First-principles data

crystal & space group & system & observed & theory & remark & result \\
\hline
triclinic silica & P1 & boron substituting for silicon (site 1 of 4), on 1 of 8 sublattice sites & - & WC & - & net spin magnetic moment per cell 1 Bohr magnetons; largest single-site spin moment (m$_{max}$) 0.337 Bohr magnetons \\
orthorhombic SnSi$_2$CGe$_2$ & Imm2 & - & - & DFT (PBEsol) & - & density of states within about 0.2 eV of the Fermi energy 0.237 states/eV per atom \\
GaAlN2 & P3m1 & Sn substituting for Ga (site 2 of 2), 1 in 8 & - & DFT (PBEsol) & - & lattice parameter a 3.173 angstrom; cell parameter along the c axis 10.33 angstrom; average bond length at the dopant site (4 nearest neighbors) 2.101 angstrom; per-atom volume change ΔV/V$_0$ 2.946 % \\
V2CN & P4/mmm & (110) surface, 8.3 Å film & - & DFT-LDA & - & work function φ 4.47 eV \\
(10$\bar{1}$0) trigonal lutetium fluoride surface & P$\bar{3}$m1 & d$_{slab}$ = 13.2 Å & - & DFT (PBEsol) & doubtful & surface energy γ 0.35 J m-2 \\
orthorhombic Pb$_3$ZrTi$_2$O$_9$ (lead zirconium titanium oxide) & Pmm2 & nitrogen substituting for oxygen (site 1 of 6), with 11.1% nitrogen & - & DFT (PBE) & - & lattice parameter a 4.014 angstrom; cell length b 11.84 angstrom; cell parameter along the c axis 4.513 angstrom; average bond length at the dopant site (2 nearest neighbors) 2.091 angstrom; per-atom volume change ΔV/V$_0$ -0.384 % \\
Ge7Si & P3m1 & Ga substituting for Ge (site 2 of 7), 14.3% Ga & - & optB88-vdW & doubtful & net spin magnetic moment per cell 0.000 Bohr magnetons; largest single-site spin moment (m$_{max}$) 0.000 Bohr magnetons \\
monoclinic ordered Zr$_{0.5}$Ti$_{0.5}$Se$_2$ & P2/m & two-dimensional (2D) nanosheet, 2 monolayers & - & PBE+D3(BJ) & - & cleavage energy E$_{cl}$ 0.53 J m-2 \\
(001) tetragonal ordered In$_{0.5}$Ga$_{0.5}$Bi surface & P$\bar{4}$m2 & d$_{slab}$ = 19.2 Å & - & DFT (PBEsol) & - & work function φ 4.32 eV \\
rhombohedral ordered Hg$_{0.2}$Zn$_{0.8}$Se$_{0.6}$Te$_{0.4}$ & R3m & - & - & PET-OMAD-S (machine-learned potential) & - & C44 19.53 GPa \\
(010) monoclinic ordered In$_{0.25}$Ga$_{0.25}$Al$_{0.5}$N surface & Cm & d$_{slab}$ = 4.8 Å & - & DFT (PBEsol) & - & surface energy γ 1.92 J m-2 \\
(11$\bar{2}$0) rhombohedral ordered Ge$_{0.75}$Si$_{0.25}$ surface & R3m & 6.0 Å thick hydrogen-passivated film & - & DFT (PBE) & - & VBM depth below vacuum 4.67 eV \\
2H-tungsten ditelluride & - & two-dimensional (2D) nanosheet, 3 monolayers & - & DFT-LDA & - & conduction band minimum below the vacuum level 3.97 eV \\
monoclinic PbCdHgZn$_3$Se$_6$ & Cm & - & - & rev-vdW-DF2 & doubtful: it includes the strain energy of another functional's geometry & enthalpy of mixing ΔH$_{mix}$ from the Cm end members PbCd$_2$Zn$_3$Se$_6$ and PbHg$_2$Zn$_3$Se$_6$ 1.988 meV per atom \\
tetragonal RuNiCu$_3$ intermetallic & I4mm & - & - & MACE-MPA-0 (machine-learned potential) & - & ΔH$_f$ 0.16 eV/atom \\
trigonal MgZn$_2$O$_3$ (magnesium zinc oxide) & P3m1 & - & MgZn2O3 (alloy, P63mc): band gap = 3.99 eV (film, optical transmission) & PBE0 & - & calculated largest E$_g$ near the Fermi energy 3.635 eV; calculated ε(lowest unoccupied) − ε(highest occupied) 3.635 eV \\
(11$\bar{2}$0) trigonal InBP$_2$ surface & P3m1 & d$_{slab}$ = 5.5 Å & - & DFT (PBE) & - & work function φ 4.92 eV \\
MoGeSi & I4mm & (110) surface, 6.9 Å film & - & vdW-DF-C09 & - & work function φ 4.20 eV \\
monoclinic Mg$_2$Cd$_3$ZnO$_6$ (magnesium cadmium zinc oxide) & C2/m & - & - & DFT (PBE) & - & cell volume per atom 11.6 Å^3/atom \\
trigonal GaAl$_2$As$_3$ (gallium aluminum arsenide) & P3m1 & neutral gallium vacancy defect, biaxial ε$_∥$ = +1% in (0001) ({111} in cubic indices), 54 atoms/cell & - & hybrid DFT (HSE06) & - & calculated ε(lowest unoccupied) − ε(highest occupied) 0.258 eV; largest single-site spin moment (m$_{max}$) 0.288 Bohr magnetons \\
monoclinic Na$_2$CoRuO$_4$ (sodium cobalt ruthenium oxide) & C2/m & (010) surface, d$_{slab}$ = 6.1 Å & - & DFT (PBE) & - & largest single-site spin moment (m$_{max}$) 2.414 Bohr magnetons; spin polarisation of the electronic states near the Fermi level -22.91 % \\
Pt3Pd2Ni3Si4 & Pm & neutral Pd vacancy (12-fold site), 24-atom cell, from the pure elements & - & DFT (r2SCAN) & doubtful: it includes the strain energy of another functional's geometry & defect formation enthalpy ΔH$_f$ 1.74 eV \\
nickel & - & substitutional iron atom, on 1 of 27 sublattice sites & - & DFT (r2SCAN) & - & density of states within about 0.4 eV of the Fermi energy 1.095 states/eV per atom; spin polarisation of the electronic states near the Fermi level -71.78 %; net spin magnetic moment per cell 21.01 Bohr magnetons; largest single-site spin moment (m$_{max}$) 3.073 Bohr magnetons \\
monoclinic Na$_3$Cu$_5$O$_4$ (sodium copper oxide) & Cm & neutral oxygen vacancy defect (next to 2 Cu), relative to the pure elements, supercell of 24 atoms & - & RPBE & doubtful: it includes the strain energy of another functional's geometry & defect formation enthalpy ΔH$_f$ 3.22 eV \\